Formula	Symmetry	Case	Theory	Remark	Computed minimum vertical band gap [eV]	measured
GaO$_3$Sc	R3c	+2% equibiaxial strain in (0001), other strain components zero	PW91	-	3.128	-
alpha-Ga2O3	R-3c	+1% uniaxial strain along [0001]	DFT (LDA)	-	2.801	unstrained Ga2O3 (α (corundum), R-3c): smallest direct gap 5.3 eV
Pb2BiNbO6	Amm2	-	DFT-PBE	doubtful	1.981	-
O$_6$Si$_2$Ti	C222	biaxially strained by +0.75% in the (001) plane	DFT-PBEsol	-	4.248	-
Al$_4$AsP$_3$	Cm	biaxially strained by +1.2% in the (001) plane	PBE0@PBE	-	3.050	-
AlAs$_3$B$_5$N$_3$	C2	-	RPBE+D3	-	1.577	-
C	Fd-3m	biaxially strained by +1.5% in the (111) plane	PBE+D4	-	5.459	unstrained C (diamond, Fd-3m): smallest direct gap 7.5 eV (approximate)
GeO$_4$Si	Cmmm	uniaxial strain ε = +3% along [100]	DFT-PBEsol	-	2.757	-
O$_8$Sn$_3$Zr	P3m1	-	HSE06@PBE	-	3.942	-
Bi$_2$Te$_3$	R-3m	-	RPBE+D3	-	0.356	smallest direct gap 0.18 eV
BeTe	F-43m	-	GW (G0W0 from PBE)	-	4.686	smallest direct gap 4.1 eV (298 K)
HfO$_4$Ti	P-4m2	with the lattice vectors of HfZrO$_4$	DFT-PBEsol	-	2.217	-
InAlO3	R3c	+2.25% biaxial strain in the (0001) plane, other dimensions held	HSE06@PBE	-	3.733	-
Li$_2$NbO$_6$Ta	I4mm	biaxially strained by -0.75% in the (001) plane	BLYP	-	2.098	-
Ag$_4$OS	P-43m	-	PBE0@PBE	-	2.639	-
HfS$_3$Se$_3$Zr$_2$	P3m1	uniaxial strain ε = -3% along [11-20]	rev-vdW-DF2	doubtful: the gap is so narrow that the bands may be crossed or inverted	0.886	-
Sb2SSeI2	Pmn21	+2.4% uniaxial strain along [010]	r²SCAN+rVV10	-	1.789	-
SSeW	P3m1	-	HSE06@PBE	-	1.776	SSeW (alloy, P63/mmc): optical gap 1.77 eV (1 layer, micro-photoluminescence peak)
B8 MgTe	-	-	HSE06@PBE	-	2.577	MgTe (F-43m): band gap 3.5 eV (quoted in the Experimental column of Table 1)
InNbO$_4$	Cmmm	biaxially strained by +1.2% in the (010) plane	HSE06@PBE	-	3.978	-
MgS	P6$_3$mc	biaxially strained by -0.75% in the (11-20) plane	DFT (LDA)	-	3.080	-
FeSi-type RuSi	P213	+3% uniaxial strain along [111], other dimensions held	HSE06@PBE	doubtful: the step to a band edge, which was taken from another method's bands, may not hold here	0.367	unstrained RuSi (P213): band gap 0.26 eV (electrical transport)
ZnCdSe2	R3m	-	DFT (LDA)	-	0.705	ZnCdSe2 (alloy, F-43m): band gap 2.1 eV (experimental value quoted from Adachi's 2009 compilation)
O$_8$Ti$_3$Zr	Cmmm	-	PW91	-	1.289	-
CaO$_6$Ta$_2$	P4$_2$/mnm	biaxially strained by +1.6% in the (100) plane	PBE0@PBE	-	5.027	-
cubic perovskite CaO$_3$Sn	-	-	GW (G0W0 from PBE)	-	4.467	-
3R-MoS2	R3m	-	GFN1-xTB (tight binding)	doubtful: it relaxed to a cell whose proportions differ from the given one's by over 8%	1.379	-
Al$_2$In$_3$Sb$_5$	R3m	pressure: 1.5 GPa	DFT-PBE	-	0.201	-
FeNbSb	F-43m	-	GW (G0W0 from PBE)	-	0.752	-
LaBi3O8	Cm	+1.5% biaxial strain in the (100) plane	DFT-PBEsol	-	1.192	-
TlPbI3	Pm-3m	-	WC	-	1.254	TlPbI3 (Cmcm): band gap 2.3 eV
C$_5$Hf$_2$Si$_3$	P3m1	biaxially strained by +2% in the (11-20) plane	GLLB-SC	-	2.137	-